According to r²SCAN, the (110) surface of NiCuAl2 in P4/mmm (4.1 Å film) has a workfunction of 4.7 eV. At the LDA level, a (100) slab of zirconium(IV) oxide (ZrO2) in P42/nmc (slab thickness = 5.3 Å) shows an E_vac − E_CBM of 2.4 eV. As measured, ZrO2 (phase not stated) has an electron affinity of 2.5 eV. At the GGA-PBE level, a zinc dopant on a magnesium site in MgRuSn4 in I4/mcm (1/4 substitution) (remark: doubtful) shows an average DOS within approximately ±0.4 eV of the Fermi level of 0.244 states/eV per atom. At the GGA-PBE level, Fe3Co2Ni in Cmmm shows a volume of 11 A^3/atom. According to GGA-PBE, a (100) slab of WMo2 in Fmmm (slab thickness = 6.3 Å) has an average DOS within approximately ±0.2 eV of the Fermi level of 1.222 states/eV per atom. At the HSEsol level, a 2D sheet of CdGeBr6 shows a theoretical VBM–CBM gap of 2.6 eV. At the LDA level, a neutral niobium-on-selenium antisite defect in NbWS3Se in P3m1 (biaxially strained by +2% in the (0001) plane, cell of 24 atoms) shows an average DOS within approximately ±0.4 eV of the Fermi level of 0.321 states/eV per atom. At the r²SCAN level, Sn3GeSi8 in C2 shows an average distance d_avg from Ge to the 4 nearest atoms of 2.417 Å and an average distance d_avg from Sn to the 4 nearest atoms of 2.566 Å. At the GGA-PBEsol level, a (100) slab of orthorhombic zinc germanium dinitride (slab thickness = 5.4 Å) shows a VBM depth below vacuum of 5.8 eV. At the GGA-PBE level, half-Heusler MgCuSn shows a volume of 20 A^3/atom. In the lab, it shows a volume of 20.09 Å³/atom (diffraction). At the GGA-PBE level, a (11-20) slab of hexagonal molybdenum monophosphide (slab thickness = 4.9 Å) shows a mean nearest-neighbor separation of 2.409 Å, a slab thickness between the outermost nuclei of 3.725 Å and a minimum interatomic distance of 2.351 Å. At the HSE06@PBE level, hexagonal lanthanum sesquioxide in P-3m1 shows a theoretical maximum gap around the Fermi energy of 5.612 eV and a theoretical highest occupied to lowest unoccupied eigenvalue gap of 5.612 eV. Experiment gives La2O3 (P-3m1) a band gap of 5.4 eV (single crystal, optical absorption edge). According to GGA-PBEsol, a (11-20) slab of InGaP2 in P3m1 (slab thickness = 4.0 Å) has an E_vac − E_CBM of 3.7 eV. At the GGA-PBEsol level, a (100) slab of bismuth vanadium tetraoxide (BiVO4) in P4/nbm (slab thickness = 5.6 Å) shows a surface energy of 0.2 J m⁻². At the r²SCAN level, a neutral oxygen monovacancy (site 1 of 3) in ZrTi3O8 in C222 (36 atoms per supercell) shows a highest spin magnetic moment among all atomic sites of 0.218 μ_B. At the r²SCAN level, LiCuZr4S8 in I-4m2 shows an average DOS within approximately ±0.4 eV of the Fermi level of 0.375 states/eV per atom. At the GGA-PBE level, a (001) slab of SnOS in P213 (slab thickness = 11.5 Å) (remark: doubtful: it includes the strain energy of another functional's geometry) shows a surface energy of 0.5 J m⁻². At the PET-OMat-S (machine-learned potential) level, a cadmium dopant on a gallium site (site 2 of 2) in In3Ga2Al3N8 in P3m1 (1/6 substitution) shows a substitutional energy of 2.6 eV. At the LDA level, Fe9Co7 in Pm-3m shows an average DOS within approximately ±0.4 eV of the Fermi level of 0.902 states/eV per atom, a spin polarization around the Fermi energy of -37.68 % and a highest spin magnetic moment among all atomic sites of 2.629 μ_B. At the LDA level, a neutral barium monovacancy (9-fold site) in Ruddlesden–Popper Ba3Zr2O7 (24-atom supercell, elemental reference states) (remark: doubtful: it includes the strain energy of another functional's geometry) shows an E_f of 9.6 eV. At the r²SCAN+rVV10 level, monoclinic indium(II) selenide in C2/m shows a theoretical minimum direct band gap of 1.615 eV. Experimentally, InSe (layered) has a smallest direct gap of 1.42 eV (optical). According to GGA-PBEsol, TaNbC2 in P4/mmm has a formation energy per atom of -0.7 eV/atom. At the optB88-vdW level, Nb6CN2 in P312 shows a volume of 14 A^3/atom. At the SCAN level, GaAlBAs3 in P3m1 shows a theoretical VBM–CBM gap of 0.5 eV. At the PBE0 level, ScCdInO4 in R3m shows a theoretical minimum direct band gap of 3.554 eV. At the GGA-PBEsol level, a (001) slab of chromium monoboride (CrB) (thickness ≈ 7 Å, W substituted for the outermost Cr) (remark: doubtful) shows a workfunction of 4.2 eV. According to HSEsol, a 2D sheet of SnSSe in P3m1 (1L nanosheet) (remark: doubtful) has a VBM depth below vacuum of 6.9 eV. At the PET-MAD-S 1.6 (machine-learned potential) level, a gallium dopant on a cadmium site in MgCdZn3O5 in R3m (1/4 substitution) shows a substitutional energy of -2.2 eV. According to HSE, a (0001) slab of t-tellurium (slab thickness = 11.9 Å) has a VBM depth below vacuum of 5.4 eV. Experiment gives Te (P3121) an ionisation energy of 4.9 eV (photoemission threshold). According to GGA-PBE, a (110) slab of L10 iron palladium (slab thickness = 15.3 Å) has a surface energy of 1.8 J m⁻². According to r²SCAN, a 2D sheet of alpha-germanium(II) selenide in Pnma (N = 4 layers) has a VBM depth below vacuum of 4.8 eV. In experiments on GeSe (orthorhombic (GeS-type, Pnma)), the ionisation energy is 5.47 eV (photoemission). According to GGA-PBE, a 2D sheet of BiSbSeTe2 in R3m (N = 3 layers) (remark: doubtful) has an E_vac − E_CBM of 4.6 eV.